Computed values

TiCo2Cu (space group P4/mmm) by DFT (LDA) => magnetic moment 0.15 Bohr magnetons per atom
tetragonal ZnAuPt2 (space group P4/mmm, No. 123) by hybrid DFT (HSE06) => electronic density of states near the Fermi level (within about 0.4 eV) 0.494 states/eV per atom, G_Hill 56.66 GPa, VRH-averaged elastic modulus E 154.9 GPa, elastic modulus C11 236.7 GPa, elastic modulus C12 174.0 GPa, elastic modulus C13 169.6 GPa
tetragonal AuHfGeSi (space group P4/nmm, No. 129) by DFT (PBEsol) => electronic density of states near the Fermi level (within about 0.4 eV) 0.404 states/eV per atom
tetragonal Sn4Cu2ZrHf (space group P4mm, No. 99) by DFT (PBEsol) => electronic density of states near the Fermi level (within about 0.4 eV) 0.426 states/eV per atom
LiNbO3-type TaLiO3 by DFT (PBEsol) => volume per atom 10.5 A^3/atom; vs experimental value: volume 10.56 Å³/atom (diffraction)
orthorhombic AgNb (space group Cmme, No. 67) by MACE-MPA-0 (machine-learned potential) => heat of formation 0.05 eV per atom
monoclinic Zn2Ti4ON (space group C2/m, No. 12), 2 + 2 superlattice by SevenNet-0 (machine-learned potential) => heat of formation -1.22 eV per atom
rhombohedral GaInSe3 (space group R3m, No. 160) by rev-vdW-DF2 => volume per atom 26.0 A^3/atom
SrIrO3 (space group Cmcm) by HSEsol => computed electronic band gap 0.00 eV; vs experimental value: SrIrO3 (Pnma): band gap 0 eV (a metal, no gap)
SrCaRh2O2 (space group Pmmm), 2 + 2 superlattice by DFT (PBEsol) => volume per atom 16.3 A^3/atom
monoclinic SnPb3Te4 (space group C2/m, No. 12) by SevenNet-0 (machine-learned potential) => volume per atom 34.8 A^3/atom
orthorhombic AuSc (space group Pmma, No. 51) by DFT (PBEsol) => heat of formation -0.83 eV per atom; vs experimental value: AuSc (Pm-3m): formation enthalpy -152 kJ/mol
trigonal BiSnIn (space group P3m1, No. 156) by hybrid DFT (HSE06) (remark: doubtful: it includes the strain energy of another functional's geometry) => heat of formation 0.12 eV per atom
tetragonal PtIrCaGe2 (space group P4/nmm, No. 129) by hybrid DFT (HSE06) => volume per atom 18.2 A^3/atom
InSb2Se, two-dimensional structure, two layers, parallel, Sb over Se by HSE03 => electronic density of states near the Fermi level (within about 0.2 eV) 0.402 states/eV per atom
monoclinic SnTiSe2S2 (space group Cm, No. 8), 1 + 1 superlattice by r2SCAN+D3(BJ) => mean separation ⟨d⟩ between selenium and its 3 closest neighbors 2.638 Å, mean separation ⟨d⟩ between sulfur and its 3 closest neighbors 2.510 Å